DFT results

Q: What does PBEsol give for Hg5Se4Te (space group I-4m2) (ε_[100] = +0.5%, uniaxial)?
A: The cell volume per atom is 30.1 Å³/atom.

Q: What does PBE give for WVO4 (space group Cmmm) (treated as non-magnetic)?
A: The cell volume per atom is 10.6 Å³/atom.

Q: What does MEAM (force field) give for MnFeCo3Ni3 (space group R-3m) (ε_biax = -0.75% in the (0001) plane)?
A: The cell volume per atom is 11.1 Å³/atom.

Task: estimate the SevenNet-l3i5 (machine-learned potential) result for NiAsO3 (space group R3c) (remark: not the ground state).
Answer: cell volume per atom 11.1 Å³/atom

Q: What does PBEsol give for strontium dioxide (SrO2) (space group I4/mmm)?
A: The cell volume per atom is 13.6 Å³/atom.
When it is measured, the volume is 13.76 Å³/atom (diffraction).

Q: What does PBEsol give for YScAl2N4 (space group C2/m)?
A: The cell volume per atom is 10.6 Å³/atom.

Task: estimate the PBE result for rock-salt ZrN (space group Fm-3m).
Answer: cell volume per atom 12.0 Å³/atom
In the lab, it shows a volume of 11.99 Å³/atom (diffraction).

Task: estimate the PET-OMat-S (machine-learned potential) result for ZrTiNb4N6 (space group C2) (9 GPa).
Answer: cell volume per atom 10.7 Å³/atom

Q: What does PBE give for PbSnSTe (space group R3m)?
A: The cell volume per atom is 30.1 Å³/atom.

Task: estimate the PBE result for TaO2H (space group P4/mmm).
Answer: cell volume per atom 14.4 Å³/atom

Task: estimate the r²SCAN result for body-centered cubic wolfram.
Answer: cell volume per atom 16.0 Å³/atom
In experiments on it, the volume is 15.85 Å³/atom (298 K, diffraction).

Q: What does PBEsol give for silicon(IV) oxide (SiO2) (space group C2/c) (ε_biax = -1.5% in the (001) plane)?
A: The cell volume per atom is 12.6 Å³/atom.
When unstrained SiO2 (C2/c) is measured, the volume is 17.22 Å³/atom (diffraction).

Task: estimate the MACE-MPA-0 (machine-learned potential) result for Pt3Cd (space group Pm-3m).
Answer: cell volume per atom 16.5 Å³/atom

Task: estimate the PBEsol+D3 result for MgF2 (space group P-3m1).
Answer: cell volume per atom 11.5 Å³/atom
When MgF2 (P42/mnm) is measured, the volume is 10.87 Å³/atom (diffraction).

Q: What does PBE give for In5AlPSb5 (space group Cm) (ε_[100] = -1%, uniaxial)?
A: The cell volume per atom is 33.7 Å³/atom.

Task: estimate the SevenNet-0 (machine-learned potential) result for Al3NAs2 (space group Imm2).
Answer: cell volume per atom 18.2 Å³/atom

Task: estimate the PBE+D3(BJ) result for TaMo3Se8 (space group P-6m2) (ε_biax = -1.6% in the (0001) plane).
Answer: cell volume per atom 19.6 Å³/atom

Task: estimate the vdW-DF-cx result for AuZn2 (space group I4/mmm).
Answer: cell volume per atom 14.9 Å³/atom

Q: What does PBE give for L12 Pt3Mn (treated as non-magnetic)?
A: The cell volume per atom is 14.5 Å³/atom.
Experiment gives Pt3Mn (Pm-3m) a volume of 14.83 Å³/atom (diffraction).

Task: estimate the PET-OMAD-S (machine-learned potential) result for Na2La2Si3O10 (space group I4/mmm).
Answer: cell volume per atom 10.8 Å³/atom

Q: What does GFN1-xTB (tight binding) give for WMoS2Se2 (space group P-6m2) (ε_[1-100] = -0.75%, uniaxial)?
A: The cell volume per atom is 18.1 Å³/atom.

Q: What does PET-OMat-S (machine-learned potential) give for MgCdHF3 (space group Cmcm) (+0.5% biaxial strain in the (001) plane)?
A: The cell volume per atom is 13.2 Å³/atom.

Q: What does r²SCAN give for VSeO4 (space group P21/c) (spins ferromagnetic)?
A: The cell volume per atom is 12.9 Å³/atom.

Q: What does SevenNet-l3i5+D3(BJ) (machine-learned potential) give for SnSSe (space group C2/m)?
A: The cell volume per atom is 24.4 Å³/atom.